Calculated properties

In the lab, unstrained FeSi2 (P4/mmm) shows a volume of 12.47 Å³/atom (diffraction).
Q: What does r2SCAN give for alpha-iron disilicide (+2% [001] uniaxial strain)?
A: The volume is 12.4 Å³ per atom.

Task: estimate the r2SCAN result for HfV2C2 (Immm).
Answer: volume 12.0 Å³ per atom

Q: What does MS-PBEl give for Al3Co2Ag (P4/mmm, #123)?
A: The volume is 12.9 Å³ per atom.

Task: estimate the LDA result for PtSn2NbTe8 (P2/m, #10) (remark: doubtful: it relaxed to a cell whose proportions differ from the given one's by over 8%).
Answer: volume 28.0 Å³ per atom

Q: What does r2SCAN give for Pd5ScP (P4/mmm, #123)?
A: The volume is 15.4 Å³ per atom.

Q: What does PBEsol give for HfScSb (P4/nmm, #129)?
A: The volume is 22.1 Å³ per atom.

Task: estimate the PBEsol result for BaRbAs (P6_3/mmc, #194).
Answer: volume 33.4 Å³ per atom

Task: estimate the vdW-DF2 result for half-Heusler ZrCoSb (F-43m).
Answer: volume 20.3 Å³ per atom

Q: What does r2SCAN give for AgLi3Br3I (Cm, #8)?
A: The volume is 27.9 Å³ per atom.

Q: What does PBEsol give for SnHg6S3Te4 (Cm)?
A: The volume is 28.2 Å³ per atom.

Q: What does HSE06 give for Nb4TiTaSi4 (P4/m, #83) ((001)-plane biaxial strain: +0.5%)?
A: The volume is 15.6 Å³ per atom.

Q: What does r²SCAN+rVV10 give for CoCrNb (Imma, #74) (P = 6 GPa)?
A: The volume is 12.6 Å³ per atom.